First-principles data

We ran PBE on ordered CdS0.5Se0.5 (P63mc) (remark: without LO-TO splitting) and found that its ω_max(Γ) is 276 cm⁻¹.
We ran PET-MAD-S 1.6 (machine-learned potential) on zinc blende TaC (+2.25% shear strain between [001] and [110]) (remark: without LO-TO splitting) and found that its ω_max(Γ) is 643 cm⁻¹.
We ran PET-OMAD-S (machine-learned potential) on TiMoN2 (P63/mmc) (remark: without LO-TO splitting) and found that its ω_max(Γ) is 645 cm⁻¹.
When TiTaSi2 (Pmmm) is calculated with PBE (remark: without LO-TO splitting), the ω_max(Γ) is 391 cm⁻¹.
We ran PBE on a 2D slab of ordered Mo0.5W0.5S2 (+6% biaxial strain in its plane) (remark: without LO-TO splitting) and found that its ω_max(Γ) is 411 cm⁻¹.
When polar orthorhombic HfO2 (Pca21) is calculated with PET-OMat-S (machine-learned potential) (remark: without LO-TO splitting), the ω_max(Γ) is 718 cm⁻¹. Measurements on HfO2 (monoclinic, P21/c) find a highest zone-centre phonon of 774 cm⁻¹ (highest Raman-active mode, Raman spectroscopy).
When ordered WSe1.75Te0.25 (P3m1) (-2.4% biaxial strain in the (0001) plane) is calculated with PET-MAD-S 1.6+D3(BJ) (machine-learned potential) (remark: without LO-TO splitting), the ω_max(Γ) is 318 cm⁻¹.
We ran rev-vdW-DF2 on CdI2-type PtSe2 (-3% biaxial strain in the (0001) plane, other dimensions held) (remark: without LO-TO splitting) and found that its ω_max(Γ) is 224 cm⁻¹.
When a 2D slab of ordered GaSe0.5S0.5 is calculated with PBEsol (remark: without LO-TO splitting), the ω_max(Γ) is 338 cm⁻¹.
We ran PET-MAD-S 1.6 (machine-learned potential) on TaHf2NbSi4 (Pmmm) (remark: without LO-TO splitting) and found that its ω_max(Γ) is 368 cm⁻¹.
We ran PBEsol on a 2D slab of MgCl2 (on the lattice of MgBr2) (remark: without LO-TO splitting) and found that its ω_max(Γ) is 350 cm⁻¹.
We ran PBE+D3(BJ) on In2SeS (R3m) (remark: without LO-TO splitting) and found that its ω_max(Γ) is 261 cm⁻¹.
We ran PBE on beta-Sn3N4 (remark: without LO-TO splitting) and found that its ω_max(Γ) is 728 cm⁻¹.
We ran PET-OMat-S (machine-learned potential) on Co2P (Fm-3m) (remark: without LO-TO splitting) and found that its ω_max(Γ) is 401 cm⁻¹.
When beta-InSe is calculated with PBE+D3 (remark: without LO-TO splitting), the ω_max(Γ) is 227 cm⁻¹. As measured, it has a highest zone-centre phonon of 227 cm⁻¹ (micro-Raman at room temperature).
When MoSi2-type AlAu2 is calculated with PBE (remark: without LO-TO splitting), the ω_max(Γ) is 242 cm⁻¹.
When NiSi2 (Fm-3m) is calculated with PW91 (remark: without LO-TO splitting), the ω_max(Γ) is 308 cm⁻¹.
When ordered AlP0.5As0.5 (R3m) (+1% biaxial strain in the (0001) plane) is calculated with PBEsol (remark: without LO-TO splitting), the ω_max(Γ) is 413 cm⁻¹.
We ran MACE-MPA-0 (machine-learned potential) on CoAg (P4/nmm) (remark: without LO-TO splitting) and found that its ω_max(Γ) is 216 cm⁻¹.
We ran PET-OMat-S (machine-learned potential) on LiRh2As (Fm-3m) (remark: without LO-TO splitting) and found that its ω_max(Γ) is 425 cm⁻¹.
When AuAgMg2 (Fm-3m) is calculated with MACE-MPA-0 (machine-learned potential) (remark: without LO-TO splitting), the ω_max(Γ) is 227 cm⁻¹.
We ran PET-OMat-S+D3(BJ) (machine-learned potential) on trigonal Te (P3221) (remark: without LO-TO splitting) and found that its ω_max(Γ) is 135 cm⁻¹. As measured, Te (P3221) has a highest zone-centre phonon of 144 cm⁻¹ (crystalline tellurium (helical chains), Raman spectroscopy).
We ran PBE on ScBN2 (R-3m) (remark: without LO-TO splitting) and found that its ω_max(Γ) is 724 cm⁻¹.
We ran PET-OMAD-S (machine-learned potential) on Sn2CGe (P-4m2) (remark: without LO-TO splitting) and found that its ω_max(Γ) is 487 cm⁻¹.
We ran PBEsol on ordered W0.25Mo0.75 (P2/m) (remark: without LO-TO splitting) and found that its ω_max(Γ) is 265 cm⁻¹.
When In2AlAsSb2 (Imm2) is calculated with PBE (remark: without LO-TO splitting), the ω_max(Γ) is 303 cm⁻¹.
When hexagonal GaS is calculated with PBE+D3(BJ) (remark: without LO-TO splitting), the ω_max(Γ) is 368 cm⁻¹. Measurements on GaS (P63/mmc) find a highest zone-centre phonon of 359 cm⁻¹ (layered hexagonal, Raman spectroscopy).
We ran PBEsol on CuAu-ordered Ga0.5Al0.5N (+3% shear strain between [110] and [001]) (remark: without LO-TO splitting) and found that its ω_max(Γ) is 692 cm⁻¹.
We ran MACE-MPA-0 (machine-learned potential) on BaPTe3 (P21/c) (remark: without LO-TO splitting) and found that its ω_max(Γ) is 382 cm⁻¹.
When PbFCl-type BaFCl (+2.4% biaxial strain in the (001) plane, other dimensions held) is calculated with PBE (remark: without LO-TO splitting), the ω_max(Γ) is 255 cm⁻¹.
We ran PET-MAD-S 1.6 (machine-learned potential) on LiInTe2 (P3m1) (+2.25% biaxial strain in the (0001) plane, other dimensions held) (remark: without LO-TO splitting) and found that its ω_max(Γ) is 346 cm⁻¹.
When luzonite-type Al0.25Ga0.75As is calculated with vdW-DF-C09 (remark: without LO-TO splitting), the ω_max(Γ) is 356 cm⁻¹.